[HSE06@PBE] BaNa₂S₂(11-20) slab (space group P-3m1), slab thickness = 6.8 Å: calculated electronic band gap = 2.94 eV
[MACE-MPA-0 (machine-learned potential)] TiTaAlC (space group P-3m1), neutral Al-on-C antisite (next to 6 Ti), 32-atom cell, from the pure elements: defect formation energy = 5.76 eV
[revPBE+D3(BJ)] Ga₃In₃Se₄Te₂ (space group Cm), 2D form, thickness 1 layer (remark: doubtful: it includes the strain energy of another functional's geometry): E_f = -0.32 eV per atom
[DFT (LDA)] GeSi2N4 (space group P21/m), (010) surface, 4.4 Å film: electron affinity = 5.59 eV
[optB88-vdW] Ta (space group Im-3m): V/N = 18.1 Å³ per atom; vs measured: volume 18.06 Å³/atom (diffraction)
[PBE+D3(BJ)] GaSbTe₃ (space group R3m): lattice parameter along the a axis = 4.121 Å, unit cell dimension c = 29.11 Å, theoretical density = 6.683 g/cm^3, average nearest-neighbour interatomic distance = 2.901 Å, mean interlayer d-spacing = 9.703 Å
[DFT-PBEsol] titanium dioxide (TiO₂) (space group Fd-3m), Ga at the Ti position (Ga_Ti), 1 out of 8: total magnetization of the cell = 0.949 μB, largest on-site spin moment = 0.063 μB
[MACE-MPA-0+D3(BJ) (machine-learned potential)] In2Al5Ga3N10 (space group Pm): V/N = 9.5 Å³ per atom
[DFT-PBE] ordered Mg₀.₅Zn₀.₅O(11-20) slab (space group R-3m), slab thickness = 4.6 Å: surface energy per unit area = 1.87 J/m2
[HSE06@PBE] brucite-type CdH₂O₂, 2D form, thickness 1 layer: calculated electronic band gap = 3.88 eV; vs measured: CdH2O2 (P-3m1): band gap 4.45 eV (nanostructure, 40 nm, optical absorption)
[DFT (LDA)] L1₁-ordered CuPt(11-20) slab, slab thickness = 6.8 Å: density of states within about 0.2 eV of the Fermi energy = 0.710 states/eV per atom
[PBE+D3(BJ)] S₆Sn₂Ti (space group C2/m) (remark: doubtful: the gap is so narrow that the bands may be crossed or inverted): calculated smallest direct gap = 0.468 eV